DFT results

When SrCaS2O8 (space group R-3) is calculated with LAK, the calculated band gap is 6.85 eV.
We ran HSE06 on RbCd4Bi3 (space group P4/mmm) and found that its calculated band gap is 0.00 eV.
We ran GGA-PBEsol on Sn4S6SeTe (space group R3m) ([11-20], [0001] shear strain component = +5.4%) and found that its calculated band gap is 0.00 eV.
We ran GW (G₀W₀@HSE06) on MgMnSe2 (space group P-4m2) (at 6 GPa) and found that its calculated band gap is 2.97 eV.
When C4H5NO4S (space group P-1) ((001)-plane biaxial strain: +4.5%, cell clamped out of plane) is calculated with r²SCAN+rVV10, the calculated band gap is 4.01 eV.
We ran HSE06 on ZrTe (space group P63mc) and found that its calculated band gap is 0.21 eV.
When Ni2TlSe2 (space group I4/mmm) is calculated with r²SCAN, the calculated band gap is 0.00 eV. As measured, Ni2TlSe2 (I4/mmm) has a band gap of 0 eV (metallic, no gap).
We ran DD-r²SCANH on Cs3VO4 (space group Imm2) and found that its calculated band gap is 6.60 eV.
We ran HSE06+D3(BJ) on Pb4H6Cl10Si4 (space group P-1) and found that its calculated band gap is 3.00 eV.
When C16H48Ge4Tl2P2 (space group P-1) is calculated with HSE06+D3, the calculated band gap is 4.30 eV.
When C2H8ClN5O (space group P-1) (at 6 GPa) is calculated with r²SCAN+rVV10, the calculated band gap is 4.43 eV.
We ran vdW-DF2 on SnZn2SeS2 (space group C2/m) and found that its calculated band gap is 0.29 eV.
When TaVCo (space group P4/nbm) is calculated with GGA-PBEsol, the calculated band gap is 0.00 eV.
We ran BEEF-vdW on RbCs5As2 (space group P3m1) and found that its calculated band gap is 0.00 eV.
When SnZn5S2Se4 (space group C2/m) is calculated with GGA-PBEsol, the calculated band gap is 0.00 eV.
We ran HSE06 on InAl4N2P3 (space group R3m) (-1% biaxial strain parallel to (0001)) and found that its calculated band gap is 0.56 eV.
We ran HSE06 on Ba2GaVO6 (space group Fm-3m) (lattice fixed to that of Ba2GaNbO6) and found that its calculated band gap is 2.80 eV.
When orthorhombic FeSi2 is calculated with GGA-PBEsol, the calculated band gap is 0.75 eV. Experimentally, FeSi2 (Cmce) has a band gap of 0.85 eV (β, direct, approximate).
We ran HSE06 on FeCo2Ni2 (space group R3m) (-0.75% biaxial strain parallel to (0001)) and found that its calculated band gap is 0.00 eV.
We ran LDA on Y3Ga3In2N8 (space group P2/m) and found that its calculated band gap is 1.21 eV.
We ran rSCAN on Co3Pt2PdNi2 (space group Pmmm) (+2.4% uniaxial strain along [001], other dimensions held) and found that its calculated band gap is 0.00 eV.
We ran HSE06 on WMn2Ge (space group P4/mmm) ((001)-plane biaxial strain: +2.25%, cell clamped out of plane) and found that its calculated band gap is 0.00 eV.
We ran GGA-PBEsol on Cu2ZnSnS4 (space group I-42m) (uniaxial [110] strain of +2.25%, laterally clamped) and found that its calculated band gap is 0.00 eV.
When Pt7Al (space group Fm-3m) (at 4 GPa) is calculated with MS0, the calculated band gap is 0.00 eV.
We ran HSE06 on CdZn2O3 (space group P3m1) (+2.25% biaxial strain in the (10-10) plane, other dimensions held) and found that its calculated band gap is 1.16 eV.
We ran MS2 on PbGe3 (space group P-4m2) (+1% biaxial strain in the (110) plane) and found that its calculated band gap is 0.00 eV.
We ran LDA on Au3Ga (space group Pnma) and found that its calculated band gap is 0.00 eV.
We ran HSE06 on KNaNb2S6 (space group Cm) and found that its calculated band gap is 0.34 eV.
When C6H12Bi2O8 (space group P-1) is calculated with HSE06+D3, the calculated band gap is 2.97 eV.
We ran r²SCAN on WPdNi2Ge2 (space group P4mm) ([110], [001] shear strain component = +1.12%) and found that its calculated band gap is 0.00 eV.
When SrPtAl (space group P213) (on the lattice of SrPtGa) is calculated with GGA-PBEsol, the calculated band gap is 0.00 eV.
We ran PBEsol+DMFT on Ta5Mn4Fe (space group P4/mmm) (at 16 GPa) and found that its calculated band gap is 0.00 eV.